Computed values

C11b niobium disilicide was studied in r2SCAN+SOC, where its mean density of states in a window of roughly ±0.2 eV centred on EF equals 0.286 states/eV per atom and its average Fermi velocity equals 7.340 10⁵ m/s.

Within r2SCAN+rVV10, intermetallic PdAuIn (#107) (under uniaxial strain of -0.75% in the [001] direction) is found to have a calculated energy gap of 0.00 eV.

intermetallic Ti6VCrMn8 (#139) was studied in PET-OMat-S (machine-learned potential), where its mean atomic volume equals 12.8 Å3/atom.

Within DFT (r2SCAN), intermetallic BaAuAl (#62) is found to have a formation energy of -0.62 eV/atom.

Within optPBE-vdW, W2Rh2CoAl5 (P1) (Cm order) is found to have a mean density of states in a window of roughly ±0.4 eV centred on EF of 0.447 states/eV per atom.

intermetallic IrPt5 (#12) (P = 4 GPa) was studied in DFT (r2SCAN), where its mean atomic volume equals 14.9 Å3/atom.

Within DFT-PBEsol, ordered Ba0.5Ca0.5HfO3 (#225) (keeping the BaSrHf2O6 lattice) (remark: doubtful) is found to have a harmonic mean of the directional hole effective masses of 1.235 m0.

Within HSE06+D3(BJ), C3F6 (#2) is found to have a calculated energy gap of 6.75 eV.

Within DFT (r2SCAN), RbNa2Bi (Pmmn) is found to have a mean atomic volume of 38.6 Å3/atom.

Within HSE12, intermetallic Cr2PdCu (#123) (remark: doubtful: it relaxed to a cell whose proportions differ from the given one's by over 8%) is found to have a calculated energy gap of 0.00 eV.

Within DFT (LDA), Ti3MoSi4 (Pm) is found to have a calculated energy gap of 0.00 eV.

CaZrN2 (calcium zirconium nitride) (#129) was studied in DFT (LDA), where its calculated minimum direct band gap equals 1.430 eV.

Li2TlAsS4 (#121) ((100) plane strained biaxially by +0.5%) was studied in DD-r2SCANH, where its calculated energy gap equals 2.75 eV.

Within DFT (r2SCAN), Zr3O (R-3c) (+2% biaxial strain in the (11-20) plane) is found to have a mean atomic volume of 18.3 Å3/atom. In experiments on unstrained Zr3O (R-3c), the volume is 17.83 Å³/atom (diffraction).

Within DFT-PBEsol, CsHTe (P21/m) is found to have an a-axis length of 5.035 Å, a unit cell dimension b of 5.920 Å, a cell parameter along the c axis of 7.773 Å, a density of 3.892 g/cm³, an average distance from each atom to its closest neighbor of 2.248 Å and an angle between the a and c axes of the conventional cell of 105.6 °.

Re3MoS4Te4 (R3m) was studied in MS0 (remark: doubtful: it includes the strain energy of another functional's geometry), where its formation energy equals -0.38 eV/atom.

intermetallic Ba2PdHg3Ga4 (#115) was studied in hybrid DFT (HSE06), where its mean density of states in a window of roughly ±0.2 eV centred on EF equals 0.352 states/eV per atom.

C8H12S4 (#2) was studied in r2SCAN+D3(BJ), where its harmonic mean of the directional hole effective masses equals 2.012 m0.

FeCo5Al4 (P4/mmm) (at 10 GPa) was studied in DFT-PBEsol, where its net magnetization equals 0.50 μ_B/atom.

Within DFT-PBEsol, intermetallic Ca2PtSn (#36) is found to have a formation energy of -0.82 eV/atom.

CaAg2S2 (calcium silver sulfide) (#164) was studied in DFT (LDA), where its calculated energy gap equals 0.61 eV.

Within DFT (LDA), silica (SiO2) (#4) is found to have an electron effective mass of 0.66 m0. As measured, SiO2 (amorphous) has an electron mass of 0.5 m_e (film, tunnelling effective mass, thermally grown thin oxide, Fowler-Nordheim tunnelling).

Within DFT (r2SCAN), HfMnRhCo (F-43m) is found to have a mean atomic volume of 14.9 Å3/atom.

SrLa2SnO6 (strontium lanthanum tin oxide) (#148) was studied in hybrid DFT (HSE06), where its electron effective mass equals 0.45 m0.